At the PBE level, trigonal MgCdZnTe3 in No. 156 shows a softest optical mode frequency at q = 0 (negative if unstable) of 19.76 1/cm.
At the PBE+U level, monoclinic CoNi3O4 in No. 10 (+1.5% uniaxial strain along [100], other dimensions held) shows a largest local spin magnetic moment μ_spin of 2.623 μ_B.
At the PBE+D3(BJ) level, orthorhombic bismuth selenide bromide in No. 62 (-1.6% uniaxial strain along [100]) shows a V/N of 29 Å^3/atom.
At the LDA level, Ga3Te2S in P-3m1 (P3m1 order with 17% unlike pairs) (remark: doubtful: it includes the strain energy of another functional's geometry) shows a formation energy per atom of -0.3 eV/atom.
According to PET-MAD-S 1.6 (machine-learned potential), monoclinic HfZrSiTa in No. 6 has a softest optical mode frequency at q = 0 (negative if unstable) of 49.27 1/cm.
At the PBE level, marcasite iron ditelluride (-2% uniaxial strain along [010]) shows a V/N of 21 Å^3/atom. In the lab, unstrained FeTe2 (Pnnm) shows a volume of 21.44 Å³/atom (diffraction).
At the MACE-MPA-0 (machine-learned potential) level, orthorhombic zinc metasilicate in No. 44 (started as Cm) shows a relative energy E_rel (reference: Imm2 structure) of 0.00 meV per atom.
According to r2SCAN, rhombohedral HfZr2Nb2N5 in No. 160 (+0.5% uniaxial strain along [0001]) has a V/N of 11 Å^3/atom.
At the PBE level, orthorhombic AgCuAu2Sn2 in No. 71 (-0.75% uniaxial strain along [001]) shows a maximum first-shell Sn–neighbour separation r_max of 3.076 Å.
At the MACE-MPA-0 (machine-learned potential) level, hexagonal ZrWN2 in No. 174 (-1.5% biaxial strain in the (10-10) plane, other dimensions held) shows an energy difference ΔE with respect to the unstrained lattice of 8.557 meV per atom and an average in-plane stress (tensile positive) of -8.489 GPa.
According to PET-OMAD-S (machine-learned potential), elemental ruthenium (at 2 GPa) has a V/N of 13 Å^3/atom. Experimentally, Ru (P63/mmc) at ambient pressure has a volume of 13.57 Å³/atom (diffraction).
According to PBE, hexagonal CuAl in No. 187 (-2.25% uniaxial strain along [0001]) has a softest optical mode frequency at q = 0 (negative if unstable) of 183.7 1/cm.
According to PBEsol, HfZr5N6 in C2/m has a mean density of states in a window of roughly ±0.4 eV centred on EF of 0.319 states/eV per atom.
According to PBEsol, CdZnW2O8 in P2 (+3% uniaxial strain along [010], other dimensions held) has a calculated E_gap of 2.8 eV.
According to LDA, tetragonal Mg4SSeTe2 in No. 111 (+0.5% biaxial strain in the (001) plane) has a calculated direct gap Eg,dir of 1.797 eV.
According to TPSS, C1b NiMnSb (+2.4% uniaxial strain along [001]) has a total magnetic moment per atom of 1.3 Bohr magnetons per atom. Experiment gives unstrained NiMnSb (C1_b half-Heusler, F-43m) a saturation moment per atom of 1.33 μB.
At the vdW-DF-C09 level, tetragonal Hf3NbS8 in No. 115 (remark: doubtful) shows a mean density of states in a window of roughly ±0.4 eV centred on EF of 0.310 states/eV per atom.
According to PBE, cubic potassium metatantalate in No. 221 (-0.8% biaxial strain in the (001) plane) has a calculated E_gap of 2.2 eV. Experimentally, unstrained KTaO3 (perovskite, Pm-3m) has a band gap of 3.5 eV.
According to PBEsol+D3(BJ), α-trigermanium tetranitride has a calculated direct gap Eg,dir of 2.542 eV.
According to PBE, orthorhombic NaFeMnO4 in No. 74 has a V/N of 11 Å^3/atom.
According to PET-OMat-S (machine-learned potential), orthorhombic WTiO4 in No. 65 (+1% biaxial strain in the (010) plane) (remark: doubtful: it relaxed to a cell whose proportions differ from the given one's by over 8%) has a V/N of 12 Å^3/atom.
At the PBE level, monoclinic Sn2GeSi7 in No. 8 (+2% biaxial strain in the (010) plane, other dimensions held) (remark: doubtful: the gap is so narrow that the bands may be inverted) shows a mh* (harmonic average over directions) of 0.134 m_e.
According to HSE06, tetragonal Zn2SSe in No. 115 (+1.6% biaxial strain in the (110) plane) has a calculated E_gap of 2.5 eV.
According to LAK, LaMnSi2 in Cmcm (+3.6% biaxial strain in the (100) plane, other dimensions held) has a mean density of states in a window of roughly ±0.2 eV centred on EF of 0.447 states/eV per atom, a DOS spin polarization near EF of -23.66 % and a largest local spin magnetic moment μ_spin of 3.547 μ_B. As measured, unstrained LaMnSi2 (TbFeSi2 type, Cmcm) has an ordered moment of 2.07 μB (for Mn, neutron diffraction).
According to HSE06@PBE, anatase hafnium(IV) oxide in No. 141 (+1% biaxial strain in the (001) plane) has a calculated E_gap of 6.2 eV. In the lab, unstrained HfO2 (monoclinic, P21/c) shows a band gap of 5.8 eV.
According to PET-OMat-S (machine-learned potential), hexagonal Mn6GaBi in No. 187 (+1.6% uniaxial strain along [0001]) has a V/N of 14 Å^3/atom.
At the GW (G₀W₀@PBE) level, monoclinic LiBiI4 in No. 12 shows a calculated direct gap Eg,dir of 3.069 eV.
According to PBEsol, cubic MnCo in No. 221 (+3% biaxial strain in the (111) plane) has a V/N of 12 Å^3/atom.
According to PBE, orthorhombic CdZnSSe in No. 25 (-1.6% uniaxial strain along [001]) (remark: without LO-TO splitting) has a top zone-centre optical mode of 254 1/cm.
At the rigid-ion Morse (force field) level, alpha-PbO2-type tin(IV) oxide in No. 60 (+1% biaxial strain in the (010) plane) shows a V/N of 12 Å^3/atom. Experimentally, unstrained SnO2 (P42/mnm) has a volume of 11.92 Å³/atom (diffraction).
At the PBEsol level, α-Ti in P63/mmc shows a mean density of states in a window of roughly ±0.2 eV centred on EF of 1.068 states/eV per atom, an average electron speed at the Fermi level of 2.517 10⁵ m/s, a Drude plasma energy ħω_p averaged over directions of 3.947 eV, a Drude ħω_p (ab-plane component) of 3.911 eV, an ωp ∥ c of 4.016 eV and a bulk resistivity × MFP, directional mean of 11.38 10⁻¹⁶ Ω m². In experiments on it, the plasma energy is 2.52 eV (Drude fit by eye to infrared optical constants).
At the TPSS level, Sr2TiMnO6 in Fm-3m shows a total magnetic moment per atom of 0.3 Bohr magnetons per atom.